* CsInCdCl6 [P312]: r2SCAN meta-GGA volume per atom 34.0 Å³ per atom
* orthorhombic AgCuPd6Ca8 [Fmm2, orthorhombic], under biaxial strain of -4.5% in the (100) plane: DFT (PBEsol) volume per atom 22.2 Å³ per atom
* monoclinic Al2Te2S3 [C2/m, monoclinic]: r2SCAN+D3(BJ) volume per atom 25.7 Å³ per atom
* tetragonal USb2 [P4/nmm, tetragonal]: PET-OMat-S (machine-learned potential) volume per atom 27.0 Å³ per atom [expt.: volume = 26.59 Å³/atom (diffraction)]
* triclinic C3H5NS2 [P-1, triclinic]: r2SCAN+D3(BJ) volume per atom 10.9 Å³ per atom [expt.: volume = 11.34 Å³/atom (120 K, diffraction)]
* BaCu2Se2 [Pnma]: DFT (PBEsol) volume per atom 20.8 Å³ per atom [expt.: volume = 21.78 Å³/atom (diffraction)]
* simple cubic Sb: PBEsol+D3(BJ) volume per atom 27.4 Å³ per atom [expt.: volume = 31.55 Å³/atom (diffraction)]
* hexagonal Al3Nb4 [P6/mmm, hexagonal]: PET-OMAD-S (machine-learned potential) volume per atom 16.4 Å³ per atom